Calculated properties

At the r2SCAN level, NaVMoO6 (space group Cm) shows a shear modulus of 36 GPa and a Young's modulus of 89 GPa. At the r2SCAN level, HfSiTe (space group P4/nmm) shows a shear modulus of 33 GPa and a Young's modulus of 79 GPa. At the r²SCAN+rVV10 level, KTiNbO5 (space group #62) shows a shear modulus of 41 GPa and a Young's modulus of 106 GPa. According to r2SCAN, Ni3CuAl2 (space group #164) has a shear modulus of 45 GPa and a Young's modulus of 124 GPa. At the r2SCAN level, La2ZnSb4 (space group #115) shows a shear modulus of 28 GPa and a Young's modulus of 72 GPa. At the r2SCAN level, LiPd2Zn (space group Fm-3m) (no spin) shows a shear modulus of 55 GPa and a Young's modulus of 144 GPa. According to r2SCAN, YCrF6 (space group #148) has a shear modulus of 22 GPa and a Young's modulus of 39 GPa. At the r²SCAN+rVV10 level, Na4SnS4 (space group P-421c) shows a shear modulus of 12 GPa and a Young's modulus of 32 GPa. According to r2SCAN, AlB2-type titanium diboride (treated as non-magnetic) has a shear modulus of 266 GPa and a Young's modulus of 596 GPa. In the lab, TiB2 (P6/mmm) shows a shear modulus of 263 GPa (isotropic average) and a Young's modulus of 529 GPa (ceramic). At the r2SCAN level, Ta4NiSi (space group #124) shows a shear modulus of 133 GPa and a Young's modulus of 335 GPa. According to PBE, Sc5Pt8Al3 (space group #221) has a shear modulus of 15.2 GPa and a Young's modulus of 44 GPa. According to r2SCAN, LuIn (space group #221) has a shear modulus of 22 GPa and a Young's modulus of 58 GPa. According to r2SCAN, GdAuTl (space group #216) has a shear modulus of 17 GPa and a Young's modulus of 46 GPa. At the r²SCAN+rVV10 level, Sb2C6AsF9 (space group P1) shows a shear modulus of 33 GPa and a Young's modulus of 82 GPa. According to r2SCAN, LuRh3Tl2 (space group #164) has a shear modulus of 44.6 GPa and a Young's modulus of 122 GPa. According to r²SCAN+rVV10, Rb2PtSe2 (space group Cmc21) has a shear modulus of 11 GPa and a Young's modulus of 29 GPa. According to PBE, ErTi2B6 (space group #191) has a shear modulus of 227.9 GPa and a Young's modulus of 509 GPa. According to r2SCAN, Nb2Be2Zn (space group #127) has a shear modulus of 101 GPa and a Young's modulus of 252 GPa. According to r2SCAN, ScMoRe (space group #74) has a shear modulus of 72 GPa and a Young's modulus of 194 GPa. At the r²SCAN+U level, CeMgF6 (space group P42/m) shows a shear modulus of 37.4 GPa and a Young's modulus of 95 GPa. At the r²SCAN+U level, Mn3HF5 (space group #31) shows a shear modulus of 29 GPa and a Young's modulus of 78 GPa. According to PBE, AlB2-type tantalum diboride has a shear modulus of 196 GPa and a Young's modulus of 484 GPa. In experiments on it, the shear modulus is 228 GPa (powder) and the Young's modulus is 550 GPa. At the r2SCAN level, W2Ni3Si (space group #166) shows a shear modulus of 162.4 GPa and a Young's modulus of 411 GPa. According to r²SCAN+rVV10, AgAuTe4 (space group #13) has a shear modulus of 21 GPa and a Young's modulus of 53 GPa. According to r²SCAN+rVV10, RbLuMnTe3 (space group Cmcm) has a shear modulus of 15 GPa and a Young's modulus of 37 GPa. At the r2SCAN level, full-Heusler Ru2VSi shows a shear modulus of 149 GPa and a Young's modulus of 377 GPa. According to r2SCAN, Mn2FeSi (space group #216) (treated as non-magnetic) has a shear modulus of 127 GPa and a Young's modulus of 332 GPa. According to r2SCAN, Ni2TiSn (space group Fm-3m) has a shear modulus of 46 GPa and a Young's modulus of 127 GPa. At the r2SCAN level, Ruddlesden-Popper Sr2TiO4 (space group I4/mmm) shows a shear modulus of 82 GPa and a Young's modulus of 207 GPa. At the r2SCAN level, Hf3VNi2Si4 (space group Cm) shows a shear modulus of 87 GPa and a Young's modulus of 221 GPa. At the PBE level, Eu2Mg (space group I4/mcm) shows a shear modulus of 7 GPa and a Young's modulus of 18 GPa. According to r2SCAN, V2CrB2 (space group P4/mbm) has a shear modulus of 231 GPa and a Young's modulus of 536 GPa.